Benchmark for C6H20N4Si (P-1)

### Volume
| source | value | notes |
|---|---|---|
| measured | 8.82 Å³/atom | 153 K, diffraction |
| r2SCAN+rVV10 | 8.32 Å³/atom | calculated |